DFT-PBEsol gives ordered MgS0.25Te0.75 (space group R3m) a harmonic average of the effective mass of holes over crystal directions of 0.457 mₑ.

HSEsol gives GaRuSr2 (space group R3m) (remark: without LO-TO splitting) a top zone-centre optical mode of 254 cm^-1.

DFT-PBEsol gives lead diselenide (space group I4/mcm) (remark: without LO-TO splitting) a top zone-centre optical mode of 259 cm^-1.

DFT-PBEsol gives AuCuSb2Se4 (space group I-4) a min. optical phonon freq. at Γ (imag. as negative) of -59.46 cm^-1.

DFT-PBEsol gives GeO8Zr3 (space group P-43m) a cell volume per atom of 11 Å^3/atom. In the lab, GeO8Zr3 (I-42m) shows a volume of 10.91 Å³/atom (diffraction).

r²SCAN+SOC gives CaCu2Si (space group R-3m) a ΔH_f of -0.3 eV/atom.

DFT (LDA) predicts that Ga2GeTe (space group I-42d) has a cell volume per atom of 26 Å^3/atom.

PBEsol+DMFT predicts that Ba2Ni2In (space group R-3m) (at 4 GPa) has a maximum long-time d-shell magnetic moment in the paramagnetic phase of 0.048 μ_B, a largest instantaneous d-shell moment m_inst of 0.906 μ_B and a QP mass enhancement of 1.104.